DFT results

B₆As₅Sb [Pm] by PBEsol+D3(BJ) (remark: doubtful) => average electron effective mass 0.28 m₀
Gd₃Cd₇ [Cmmm] by DFT-HSE06 => density of states N(E) averaged over approximately EF ± 0.2 eV 0.414 states/eV per atom, degree of spin polarisation around EF 0.07 %, largest local spin magnetic moment μ_spin 7.364 μB
Hf6PtAl2 [P-62m], +1.6% uniaxial strain along [1-100], other dimensions held by DFT (LDA) => density of states N(E) averaged over approximately EF ± 0.2 eV 0.912 states/eV per atom
CoPt6Ni [P4/mmm] by DFT-HSE06 => density of states N(E) averaged over approximately EF ± 0.2 eV 0.510 states/eV per atom, degree of spin polarisation around EF 4.13 %, largest local spin magnetic moment μ_spin 2.462 μB
InGaP₂ [P3m1], (0001)-plane biaxial strain: +0.75% by DFT-r2SCAN => lattice strain perpendicular to the (0001) planes -0.315 %
N-niobia by M08-SO => calculated smallest direct gap 6.726 eV [experiment: Nb2O5 (orthorhombic, Pbam): band gap = 3.5 eV]
FePt₂Zn [P4/mmm], (001)-plane biaxial strain: -1.2% by DFT (LDA) => mean in-plane stress σ∥ (positive = tensile) -3.191 GPa
Ba₂AgLiTe₂F₂ [P4̄m2], sheared by +6.75% between the [001] and [100] axes by evGW@r²SCAN => calculated E_gap 3.67 eV
Cr₂TaZrC₄ [P2/m] by DFT-r2SCAN (remark: not the ground state) => average nearest-neighbor distance at the 6-coordinate Zr site 2.270 Å
C7H10O5 [P1] by MACE-MPA-0+D3(BJ) (machine-learned potential) => lowest ω_opt(Γ) (< 0 if imaginary) 74.22 cm⁻¹
Hg5ZnSe5Te [P3], +3% biaxial strain in the (0001) plane, other dimensions held by DFT-r2SCAN => mean nearest-neighbour distance 2.658 Å, distance from zinc to the closest atom in its first coordination shell 2.525 Å, distance from Zn to its farthest first-shell neighbor 2.540 Å
MgAuP [P6₃/mmc], P = 12 GPa by DFT-PBEsol => calculated E_gap 0.00 eV
TaPt₂S₄Te₂ [C2/m], (001)-plane biaxial strain: +3% by DFT-r2SCAN => distance from S to its farthest first-shell neighbor 2.468 Å, lattice strain perpendicular to the (001) planes -2.893 %
TiNb15 [Pm-3m], +2.4% biaxial strain in the (110) plane by HISS => atomic volume 17.9 A^3/atom
AlGa3N4 [Amm2] by DFT-HSE06 => density 5.223 g cm⁻³, mean nearest-neighbour distance 1.902 Å, lattice constant a 3.161 Å, cell parameter along the b axis 7.716 Å, cell length c 7.618 Å, average nearest-neighbor distance at the 4-coordinate Ga site 1.945 Å
Sc₂Si₂O₇ (scandium disilicate) [P2₁/c] by DFT-PBEsol => atomic volume 11.4 A^3/atom [experiment: Sc2Si2O7 (C2/m): volume = 11.47 Å³/atom (diffraction)]
Pb₂HgSnS₄ [R3̄m] by TM (remark: doubtful: it includes the strain energy of another functional's geometry) => formation energy -0.43 eV per atom
KAlHf₂O₆ [Amm2] by DFT-r2SCAN => atomic volume 13.8 A^3/atom
Hf₂SnSe₄Te₂ [C2/m] by r²SCAN-L => density of states N(E) averaged over approximately EF ± 0.2 eV 0.197 states/eV per atom
Sn₂Te₃ [R3̄m] by rev-vdW-DF2 => density of states N(E) averaged over approximately EF ± 0.2 eV 0.546 states/eV per atom
MoRu6 [C2/m], -2.4% biaxial strain in the (001) plane by optB86b-vdW => density of states N(E) averaged over approximately EF ± 0.2 eV 1.033 states/eV per atom
C₂I₄O₂Pt₂ [C2/c], (010)-plane biaxial strain: -1.6% by rVV10 => calculated smallest direct gap 1.430 eV
Co₅In₂Ni [R3m] by PET-OMat-S (machine-learned potential) => formation energy 0.38 eV per atom
TiTcNiAl [F4̄3m] by PET-OMat-S (machine-learned potential) => bulk modulus B0 176 GPa